Computed values

When TiSiC₂ (space group P3m1) (P3m1 configuration, 12% heteroatomic pairs) is calculated with PET-OMAD-S (machine-learned potential), the ΔE relative to the P3m1 ordered structure (25% unlike pairs) is -21.70 meV atom⁻¹. We ran LDA on W₂S₃Se (space group Pmm2) and found that its calculated VBM–CBM gap is 0.91 eV. We ran PBEsol on Ru₂FeNi (space group C2/m) (-1.2% biaxial strain parallel to (001)) and found that its longest Fe–X distance (X = first-shell neighbor) is 2.615 angstrom and its strain component in the direction normal to (001) is 1.085 %. When Hf₁₀CoBi₄Sb (space group I422) is calculated with PBE, the magnetic moment is 0.07 μ_B/atom. When Co7GeSi (space group P3m1) (at 6 GPa) is calculated with PBE, the lattice constant a is 3.934 angstrom, the lattice constant c is 7.272 angstrom, the ρ_calc is 8.746 g/cm³, the ⟨dNN⟩ is 2.349 angstrom, the minimum first-shell coordination distance d_min of Co is 2.295 angstrom and the longest Co–X distance (X = first-shell neighbor) is 2.955 angstrom. We ran MACE-MPA-0+D3(BJ) (machine-learned potential) on Si₃Ge₃N₈ (space group Pm) (+0.75% biaxial strain parallel to (010)) and found that its volume per atom is 11.5 Å3/atom. We ran PBEsol on NaLi2CuS2 (space group P-6m2) and found that its hole conductivity effective mass (directional harmonic mean) is 0.569 m0. We ran PBE on NbVN₂ (space group Pmm2) (+0.8% biaxial strain parallel to (001)) and found that its volume per atom is 9.9 Å3/atom. Measurements on unstrained SiO2 (P42/mnm) find a highest zone-centre phonon of 966.2 cm⁻¹ (Raman). When β-quartz SiO₂ (+0.5% biaxial strain parallel to (0001)) is calculated with PET-OMat-S (machine-learned potential) (remark: without LO-TO splitting), the highest-frequency Γ mode without LO–TO splitting is 1161 cm⁻¹. We ran LDA (VWN) on O3-NaCoO₂ (15 GPa) and found that its hole conductivity effective mass (directional harmonic mean) is 3.494 m0. Experimentally, unstrained YF3 (Pnma) has a volume of 11.95 Å³/atom (diffraction). When YF₃ (space group Pnma) (+4.5% biaxial strain parallel to (001)) is calculated with PET-OMAD-S (machine-learned potential), the volume per atom is 12.3 Å3/atom. When Ba₂NbZrO₆ (space group P4/mmm) is calculated with MACE-MPA-0 (machine-learned potential) (remark: without LO-TO splitting), the highest-frequency Γ mode without LO–TO splitting is 586 cm⁻¹. We ran r2SCAN+rVV10 on Ta2Mo2SeTe7 (space group Pm) (+1.5% biaxial strain in the (001) plane) and found that its longest Te–X distance (X = first-shell neighbor) is 2.892 angstrom and its strain component in the direction normal to (001) is -1.590 %. When Ba3ZrTi2O9 (space group Pmm2) (-2.4% uniaxial strain along [010]) is calculated with PBEsol, the E_strained − E_unstrained is 6.389 meV atom⁻¹ and the uniaxial stress (+ tensile, − compressive) is -6.214 GPa. We ran PBE on Nb2CN (space group R-3m) (+1.6% uniaxial strain along [0001], other dimensions held) and found that its N(E) within ~0.2 eV of EF is 0.316 states/eV per atom, its Fermi-surface average of vF is 7.167 10⁵ m/s, its E_strained − E_unstrained is 4.314 meV atom⁻¹ and its uniaxial stress (+ tensile, − compressive) is 7.559 GPa. When RbYCdN₂ (space group P222) (+2.4% equibiaxial strain in (100), other strain components zero) is calculated with PBE0@PBE, the calculated VBM–CBM gap is 1.64 eV.